Calculated properties

At the r2SCAN level, KGeNbO5 in C2/c shows a V/N of 13.8 Å³ per atom.
According to r2SCAN, SmNiSb in F-43m has a V/N of 22.0 Å³ per atom.
At the r2SCAN level, PtCu2Au6 in C2/m shows a V/N of 16.0 Å³ per atom.
At the r²SCAN+rVV10 level, KTlCdBr4 in P21/m shows a V/N of 33.9 Å³ per atom.
At the r2SCAN level, LaMnSi2 in Pnma shows a V/N of 19.7 Å³ per atom. As measured, LaMnSi2 (Cmcm) has a volume of 18.86 Å³/atom (293 K, diffraction).
At the r2SCAN level, Y4MgAg3 in Pmmm shows a V/N of 24.6 Å³ per atom.
At the r2SCAN level, Fe2MoAl in Fm-3m shows a V/N of 13.0 Å³ per atom.
At the r²SCAN+U level, CaCuGe2O6 in P21/c shows a V/N of 11.8 Å³ per atom. Experiment gives it a volume of 11.76 Å³/atom (298 K, diffraction).
According to r2SCAN, TlPb2NpO8 in Cmmm has a V/N of 14.7 Å³ per atom.
At the r2SCAN level, Ta4Nb3Co6 in R-3m shows a V/N of 14.3 Å³ per atom.
According to r2SCAN, Mg2Pd2Ga3 in C2/m has a V/N of 17.0 Å³ per atom.
At the r2SCAN level, B2 TmMg shows a V/N of 26.3 Å³ per atom. When TmMg (Pm-3m) is measured, the volume is 25.47 Å³/atom (diffraction).
At the r2SCAN level, Li3Ho2ErSe6 in C2/m shows a V/N of 22.8 Å³ per atom.
At the r2SCAN level, AcH2F in P63/mmc shows a V/N of 14.8 Å³ per atom.
At the r2SCAN level, ScCuSi in Pnma shows a V/N of 15.5 Å³ per atom.
At the r2SCAN level, Ca6PtZn5 in Cmmm shows a V/N of 23.6 Å³ per atom.